DFT results

Task: estimate the PBEsol result for Y3Si6N11 [P4bm, tetragonal].
Answer: m_h* (harmonic average over directions) 1.548 m₀

Q: What does PBE give for Li2HCl [R-3m, rhombohedral]?
A: The calculated band-gap energy is 4.02 eV.

Task: estimate the PBE result for LaTiTaO6 [P312].
Answer: lattice parameter a 5.251 Å, unit cell dimension c 5.195 Å, crystal density 6.207 g/cm³ and mean distance to the closest neighbouring atom 2.035 Å

Task: estimate the PBE result for MgZn2O3 (magnesium zinc oxide) [Cm, monoclinic] (under uniaxial strain of +2.4% in the [100] direction) (remark: doubtful: the differences between the cells may be largely numerical noise or rounding).
Answer: electron effective mass m* 0.23 m₀

Task: estimate the r2SCAN result for BaSr2Ti3O9 (barium strontium titanium oxide) [P-3m1, trigonal] ((0001) in-plane biaxial strain of +2.25%).
Answer: volume 12.7 Å^3/atom

Task: estimate the r2SCAN result for Na3FeO3 (sodium iron oxide) [P21/c, monoclinic].
Answer: largest on-site spin moment 3.880 μ_B

Task: estimate the PBE result for B1 magnesium oxide.
Answer: calculated band-gap energy 4.49 eV
In the lab, it shows a band gap of 7.7 eV (rock salt).

Q: What does LDA give for YAl2Si2 (yttrium aluminum silicide) [P-3m1, trigonal]?
A: The volume is 19.0 Å^3/atom.
Experimentally, it has a volume of 20.06 Å³/atom (diffraction).

Task: estimate the SevenNet-0+D3(BJ) (machine-learned potential) result for LaY2LuO6 [P3m1].
Answer: compression modulus 141 GPa

Task: estimate the PET-OMAD-S (machine-learned potential) result for Al3As2Sb [Cm].
Answer: compression modulus 60 GPa

Task: estimate the optB88-vdW result for Ba3HfTi2O9 [Amm2] (+2.4% uniaxial strain along [001]) (remark: doubtful).
Answer: m_h* (harmonic average over directions) 1.287 m₀

Task: estimate the PBE result for Pt2InAs (platinum indium arsenide) [Pmn21, orthorhombic].
Answer: calculated band-gap energy 0.00 eV